braunite Mn7SiO12
functional: B3LYP
enthalpy of formation: -2.24 eV per atom
expt.: formation enthalpy -4260 kJ/mol, or -2.2076 eV/atom (braunite, 298.15 K)

B2 RhAl
functional: SCAN
enthalpy of formation: -1.32 eV per atom
expt.: formation enthalpy -212.7 kJ/mol (powder, direct synthesis calorimetry)

cubic CrN
functional: BLYP
remark: the same as without the splitting, since it is a metal in BLYP
ω_max(Γ) with LO-TO splitting: 503 1/cm

GaV4S8 (F-43m)
functional: MS2
cell volume per atom: 18.3 A^3/atom
expt.: volume 17.34 Å³/atom (diffraction)

KBH4 (P42/nmc)
functional: LAK
lattice constant a: 4.635 Å
cell parameter along the c axis: 6.495 Å
expt.: a = 4.684, c = 6.571 Å (diffraction)

filled skutterudite LaOs4Sb12
functional: r2SCANh
cell volume per atom: 23.9 A^3/atom

Zr5Ge3 (P63/mcm)
functional: HSE06
lattice constant a: 8.064 Å
cell parameter along the c axis: 5.582 Å
expt.: a = 7.99 Å

K3GdF6 (P21/c)
functional: vdW-DF-cx
enthalpy of formation: -3.37 eV per atom

Ti5Ge3 (P63/mcm)
functional: optB86b-vdW
cell volume per atom: 15.9 A^3/atom
expt.: volume 16.06 Å³/atom (diffraction)

ThOSe (P4/nmm)
functional: B3LYP
enthalpy of formation: -3.21 eV per atom

K3B6O10Cl (R3m)
functional: PBE+D3
enthalpy of formation: -2.42 eV per atom

xenotime TbPO4
functional: optB86b-vdW
remark: without LO-TO splitting
top zone-centre optical mode: 1024 1/cm
expt.: highest zone-centre phonon 1048 cm⁻¹ (295 K, micro-Raman)